DFT results

[rVV10] PtAuSn4 in P4/mmm, #123: atomic volume = 25.7 A^3/atom
[DFT (PBEsol)] Ga4AlN2As3 in R3m, #160: atomic volume = 17.6 A^3/atom
[rev-vdW-DF2] 2H-tantalum disulfide in P63/mmc, #194, uniaxially strained by -1.5% along [1-100]: atomic volume = 19.0 A^3/atom [lab value: unstrained TaS2 (P63/mmc): volume = 19.18 Å³/atom (diffraction)]
[DFT (PBEsol)] potassium aurate in Cmcm, #63: atomic volume = 19.2 A^3/atom [lab value: KAuO2 (Pmmm): volume = 15.75 Å³/atom (diffraction)]
[DFT (PBEsol)] nickel(II) oxide in R-3m, #166, uniaxially strained by -0.75% along [11-20]: atomic volume = 8.7 A^3/atom [lab value: unstrained NiO (Fm-3m): volume = 9.11 Å³/atom (diffraction)]
[r²SCAN-L] molybdenum diphosphide in Cmc21, #36, uniaxially strained by -0.5% along [100]: atomic volume = 14.9 A^3/atom
[DFT (PBEsol)] K2YBiS4 in P2/m, +2.25% uniaxial strain along [100]: atomic volume = 26.1 A^3/atom
[ωB97X] Zn2CdHgS3Se in Amm2, #38, +0.75% (100) biaxial strain: atomic volume = 23.6 A^3/atom
[r2SCAN meta-GGA] In4NAs3 in R3m, #160, -2.4% (0001) biaxial strain: atomic volume = 24.2 A^3/atom
[MACE-MPA-0 (machine-learned potential)] ZrZn6 in Fm-3m, #225: atomic volume = 18.6 A^3/atom
[DFT (PBEsol)] LaZnAl in Imm2, #44, +2% (001) biaxial strain: atomic volume = 22.6 A^3/atom
[HSE06 hybrid DFT] Fr2Ga2P2O in C2/m, #12: atomic volume = 26.2 A^3/atom
[HSE06+D3] methane in I-43m, #217 (remark: doubtful: two programs disagree under rev-vdW-DF2): atomic volume = 9.4 A^3/atom
[DFT (PBEsol)] LuGe2NbO8 in I-4, #82: atomic volume = 10.4 A^3/atom
[r²SCAN+SOC] SrCaSe6 in P-4, #81: atomic volume = 25.3 A^3/atom
[mBEEF] RbBrF2 in R-3m, #166: atomic volume = 27.4 A^3/atom
[TM] YIn4N5 in I-4m2, #119: atomic volume = 16.1 A^3/atom
[r2SCAN meta-GGA] BaLu2O4 in Fd-3m, #227: atomic volume = 16.7 A^3/atom
[r2SCAN meta-GGA] Si7C in P-4m2, #115, pressurized to 10 GPa: atomic volume = 16.1 A^3/atom
[r2SCAN meta-GGA] Mg4SeTe3 in P-4m2 (remark: doubtful: two programs disagree under PBEsol): atomic volume = 31.8 A^3/atom
[r2SCAN meta-GGA] BaCaPdO4 in P2/m, #10: atomic volume = 16.6 A^3/atom
[SevenNet-l3i5 (machine-learned potential)] tin dioxide in C2/m, #12: atomic volume = 13.3 A^3/atom [lab value: SnO2 (P42/mnm): volume = 11.92 Å³/atom (diffraction)]
[DFT-LDA] YScO4 in Cm, #8, +2% (010) biaxial strain: atomic volume = 11.4 A^3/atom
[PET-MAD-S 1.6 (machine-learned potential)] kesterite Ag2ZnSiS4: atomic volume = 20.8 A^3/atom
[PET-MAD-S 1.6 (machine-learned potential)] TlSiP in R3m, #160: atomic volume = 24.8 A^3/atom
[DFT-LDA] lithium iodate in P63, #173: atomic volume = 12.1 A^3/atom [lab value: volume = 13.44 Å³/atom (diffraction)]
[WC] CdLa3O in Pm-3m, #221: atomic volume = 25.3 A^3/atom
[SOGGA] AuScTe2 in I-42d, #122: atomic volume = 31.7 A^3/atom
[r2SCAN meta-GGA] CdHg2ZnTe4 in P3m1: atomic volume = 33.7 A^3/atom
[rVV10] TaGaOCl4 in C2, #5: atomic volume = 23.1 A^3/atom
[r2SCAN meta-GGA] Ta2WCN2 in Pm, #6: atomic volume = 11.3 A^3/atom
[BLYP] Y3AlN in Pm-3m, #221, +0.8% (111) biaxial strain: atomic volume = 23.0 A^3/atom